First-principles data

Sc3In2N5 [Immm], at 20 GPa by mBJ => calculated smallest direct gap 2.024 eV
K2PtCl6-type Rb₂HfCl₆ by PBE => volume 31.4 Å³ per atom
LiPbLaHf₃O₉ [P3m1] by PBE => density 8.036 g/cm³, mean distance to the nearest neighbour 2.087 Å, lattice constant a 5.810 Å, lattice constant c 7.299 Å, mean distance from the Pb site to its 3 nearest neighbours 2.484 Å
rutile SnO2 [P42/mnm], -1.5% uniaxial strain along [001] by PBEsol => calculated band gap 0.98 eV [experimental value: unstrained SnO2 (rutile, P42/mnm): band gap = 3.8 eV (powder, UV-vis-NIR diffuse reflectance)]
Pb₂ZrTiO₆ [Fm-3m] by PBE0 (remark: doubtful: the step to a band edge, which was taken from another method's bands, may not hold here) => calculated smallest direct gap 4.658 eV
WNbSb₂ [P-6m2] by rSCAN => density of states within about 0.2 eV of the Fermi level 0.689 states/eV per atom, mean Fermi velocity 3.457 10⁵ m/s
ordered Si₀.₅Ge₀.₅ [P3m1], -0.75% uniaxial deformation along [0001] by PW91 => calculated band gap 0.21 eV [experimental value: Si0.5Ge0.5 (alloy, amorphous): optical gap = 1.45 eV (film, hydrogenated a-Si,Ge:H, about 50 at.% Ge, glow discharge, Tauc plot)]
ordered Si₃.₅Ge₀.₅C₃ [Imm2], +0.8% uniaxial deformation along [001] by PBE => longest distance from C to its first shell of neighbours 1.988 Å, mean transverse strain -0.227 %
Li2CoCl4 [Cmmm] by PBEsol => lattice constant a 7.176 Å, lattice constant b 10.17 Å, lattice constant c 3.474 Å, density 2.812 g/cm³, mean distance to the nearest neighbour 2.432 Å [experimental value: a = 7.139, b = 10.19, c = 3.594 Å (low temperature orthorhombic, 3.5 K, neutron powder diffraction, on the paper's own axes)]
Bi₂S₃ [R-3m], biaxially strained by -1.5% in the (0001) plane by PET-MAD-S 1.6+D3(BJ) (machine-learned potential) (remark: without LO-TO splitting) => highest zone-center phonon frequency 282 cm⁻¹
CdAl2Se2Te2 [Ama2], C2 order with 50% unlike pairs by PBEsol => mean electron effective mass 0.21 electron masses
IrPt2CuAl2 [P-4m2] by PBEsol (remark: doubtful) => density of states within about 0.2 eV of the Fermi level 0.456 states/eV per atom
ordered MoTe₁.₅S₀.₅, ultrathin sheet, in-plane εxx = εyy = +1.2% by Stillinger-Weber (force field) => energy relative to the unstrained cell 3.106 meV/atom, mean in-plane stress, positive in tension 1.154 N/m
Ag₃BiSe₃ [R3c] by PET-OMat-S+D3(BJ) (machine-learned potential) => shear modulus (Hill average) 12.62 GPa, Young's modulus (Hill average) 33.70 GPa, elastic constant C11 51.66 GPa, elastic constant C12 31.79 GPa, elastic constant C13 25.34 GPa, elastic constant C33 42.62 GPa
Sn3SiO8 [P2/m], at 10 GPa by PBEsol => hole mass (harmonic mean over directions) 1.597 m_e
WMo₂ [P-3m1], +1.2% uniaxial deformation along [0001] by PET-OMAD-S (machine-learned potential) => lowest optical phonon at the zone centre (negative if imaginary) 175.8 cm⁻¹